{"compound": "ordered Mg₀.₅Zn₀.₅Se", "space_group": "P4̄m2", "method": "DFT-PBE", "lowest Γ-point phonon frequency excluding acoustic modes (imaginary reported as negative) [cm^-1]": 72.21}
{"compound": "Ge5SiN8", "space_group": "I-4", "system": "+3% biaxial strain in the (001) plane, other dimensions held", "method": "DFT-PBE", "half-trace of the in-plane stress tensor (compression negative) [GPa]": 11.63}
{"compound": "ScGaInAlO6", "space_group": "Cm", "system": "+1.6% uniaxial strain along [010]", "method": "DFT-PBEsol", "energy difference ΔE with respect to the unstrained lattice [meV per atom]": 2.148, "uniaxial normal stress (compression negative) [GPa]": 3.762}
{"compound": "NaYbS2", "space_group": "R-3m", "system": "+2% uniaxial strain along [0001], other dimensions held", "method": "DFT (r2SCAN)", "remark": "4f levels left out", "theoretical direct band gap [eV]": 3.683}
{"compound": "YSc₂In₃N₆", "space_group": "Imm2", "method": "PET-OMAD-S (machine-learned potential)", "modulus of rigidity (Hill average) [GPa]": 107.5, "Young's modulus (Voigt–Reuss–Hill average) [GPa]": 268.1, "highest Γ-point phonon frequency of the simulation cell [cm^-1]": 592.8, "E − E(P4mm order, 40% unlike pairs) [meV per atom]": 0.401, "νH": 0.248, "longitudinal sound velocity vl (polycrystalline) [km s⁻¹]": 6.885}
{"compound": "Pb₂SnZrO₆", "space_group": "Fm3̄m", "method": "DFT (r2SCAN)", "formation energy per atom [eV atom⁻¹]": -2.1}
{"compound": "Cd3ZnSe4", "space_group": "P3m1", "system": "-0.75% biaxial strain in the (0001) plane", "method": "DFT-PBE", "CBM effective mass [m_0]": 0.07}
{"compound": "Ge3Si3N8", "space_group": "Imm2", "system": "-4.5% uniaxial strain along [100], other dimensions held", "method": "r2SCAN+D3(BJ)", "theoretical bandgap energy [eV]": 2.9}
{"compound": "WSe₃", "space_group": "Pm3̄m", "method": "DFT-PBE", "remark": "doubtful: it includes the strain energy of another functional's geometry", "formation energy per atom [eV atom⁻¹]": 0.2}
{"compound": "CrFeO₃", "space_group": "R3c", "method": "DFT-PBE", "remark": "doubtful", "directionally averaged hole effective mass (harmonic mean) [m_0]": 2.383}
{"compound": "AlWN2", "space_group": "Imm2", "method": "DFT-PBE", "formation energy per atom [eV atom⁻¹]": -0.3}
{"compound": "beta-MoGe2", "space_group": "I4/mmm", "method": "PET-MAD-S 1.6 (machine-learned potential)", "remark": "without LO-TO splitting", "maximum zone-center phonon frequency (no LO-TO splitting) [cm^-1]": 253}
{"compound": "ordered Hf₀.₅Zr₀.₅SiO₄", "space_group": "Pm", "method": "DFT (r2SCAN)", "mass density [g/cm3]": 5.876, "⟨dNN⟩ [Å]": 1.733, "a [Å]": 5.357, "lattice parameter b [Å]": 3.581, "cell length c [Å]": 6.826, "lattice parameter β (conventional cell) [degrees]": 101.7}
{"compound": "wurtzite GaN", "space_group": "P63mc", "system": "+3% biaxial strain in the (0001) plane, other dimensions held", "expt.": "unstrained GaN (wurtzite, P63mc): electron mass = 0.2 m_e (300 K)", "method": "GLLB-SC", "CBM effective mass [m_0]": 0.15}
{"compound": "Li₂Cu", "space_group": "R3m", "method": "PET-OMAD-S (machine-learned potential)", "atomic volume [Å³/atom]": 14}
{"compound": "AlN", "space_group": "P6̄m2", "expt.": "AlN (wurtzite, P63mc): band gap = 6.2 eV (300 K, direct)", "method": "rVV10", "theoretical bandgap energy [eV]": 1.8}
{"compound": "La₂MnAlSe₆", "space_group": "P4/mmm", "method": "DFT-PBE", "total magnetic moment per atom [μB per atom]": 0.4}
{"compound": "Cu3Au-type PdCu₃", "expt.": "volume = 12.56 Å³/atom (diffraction)", "method": "r2SCAN+SOC", "atomic volume [Å³/atom]": 12}
{"compound": "Er₁₂V₂In₃", "space_group": "I4/mmm", "method": "DFT-PBE", "atomic volume [Å³/atom]": 27}
{"compound": "SiGe", "space_group": "P63/mmc", "method": "GFN1-xTB (tight binding)", "bulk modulus B0 [GPa]": 104}
{"compound": "calcite-type LuBO₃", "method": "DFT-PBEsol", "CBM effective mass [m_0]": 0.47}
{"compound": "BaSrHfSnO₆", "space_group": "Pmmm", "method": "SevenNet-0 (machine-learned potential)", "atomic volume [Å³/atom]": 14}
{"compound": "body-centered cubic Au", "method": "AM05", "remark": "doubtful", "density of electronic states g(E) within roughly 0.2 eV on either side of the Fermi level [states/eV per atom]": 0.279}
{"compound": "spinel CdIn₂O₄", "space_group": "Fd3̄m", "system": "+0.8% biaxial strain in the (001) plane", "method": "DFT-PBE", "theoretical bandgap energy [eV]": 0.9}